| crystal | symmetry | system | functional | atomic volume [Å3/atom] | experimental value |
|---|---|---|---|---|---|
| Al3 Cu1 | P2$_1$/m | - | DFT (PBEsol) | 14.7 | - |
| La6TlIn3 | Pmm2 | - | PET-OMAD-S (machine-learned potential) | 30.4 | - |
| B2 HfNi | Pm-3m | - | PET-OMat-S (machine-learned potential) | 16.0 | - |
| ZrTaV2Ge2 | P4mm | - | MACE-MPA-0 (machine-learned potential) | 16.1 | - |
| triclinic Mg$_2$V$_2$O$_7$ | - | - | r2SCAN meta-GGA | 12.1 | volume 12.13 Å³/atom (diffraction) |
| Al1 F2 O6 Sc1 Se2 | Pm | - | r2SCAN meta-GGA | 13.1 | - |
| Ti1 W1 | Cmm2 | - | DFT (PBEsol) | 15.9 | - |
| Ir1 La1 P1 | I4$_1$md | - | r2SCAN+rVV10 | 20.4 | - |
| Al3 N5 Sc2 | Imm2 | - | MACE-MPA-0 (machine-learned potential) | 12.2 | - |
| Ba4 Ge1 Pb2 Si1 Zn4 | Imm2 | - | HISS | 30.2 | - |
| Ag1 Al3 Si2 Zr3 | P-62m | - | optB86b-vdW | 17.3 | - |
| BaPbW2O8 | I-4m2 | - | DFT (PBEsol) | 18.1 | - |
| C2 Ge1 Si3 | I-4m2 | -1.5% biaxial strain in the (100) plane | DFT (PBEsol) | 12.9 | - |
| Hf1 S2 | Fd-3m | - | DFT (PBEsol) | 22.0 | - |
| CuAgHgSnS4 | I-4 | +1.5% biaxial strain in the (001) plane | PET-MAD-S 1.6 (machine-learned potential) | 23.1 | - |
| Ir1 Ti1 | Cmmm | - | PET-OMat-S (machine-learned potential) | 15.1 | Ir1 Ti1 (P4/mmm): volume 15.21 Å³/atom (diffraction) |
| Pb1 S4 Sn2 Zn1 | Cm | - | PBEsol0+SOC | 24.4 | - |
| Cr1 V1 W1 | Fmm2 | - | WC | 13.3 | - |
| CaAgZnSi2 | I-4m2 | +3% biaxial strain in the (001) plane | OFR2 | 18.8 | - |
| Al1 Cu1 Pd2 | Fmmm | - | r2SCAN meta-GGA | 13.6 | - |
| Cu1 Ni1 Pd1 Sn2 | P3m1 | - | HSE06 hybrid DFT | 17.3 | - |
| Zn2HgAsI3 | Pm | +0.8% biaxial strain in the (010) plane | DFT (PBEsol) | 33.9 | - |
| Ag1 Ni2 Si1 | I4/mcm | - | optB86b-vdW | 12.8 | - |
| Nb1 P2 Sb2 Ti3 | P3m1 | - | PET-OMat-S (machine-learned potential) | 18.4 | - |
| Nb3 Ta4 | P6/mmm | - | DFT (PBEsol) | 18.0 | - |
| Ta3WCo2 | Fmm2 | - | EAM (force field) | 15.3 | - |
| At2 I1 | C2 | - | r2SCAN+D3(BJ) | 46.5 | - |
| Ac1 F6 Ga1 | R-3m | at 8 GPa | r2SCAN+SOC | 12.0 | - |
| Au1 La1 O1 | P4/nmm | - | r2SCAN meta-GGA | 20.7 | - |
| Sn3Se2 | I4/mmm | - | r2SCAN+rVV10 | 27.1 | - |
| RhCu2Ga | P4/mmm | - | SevenNet-0 (machine-learned potential) | 13.0 | - |
| Cd4 Pb1 Te5 | R3m | - | HSE06 hybrid DFT | 37.6 | - |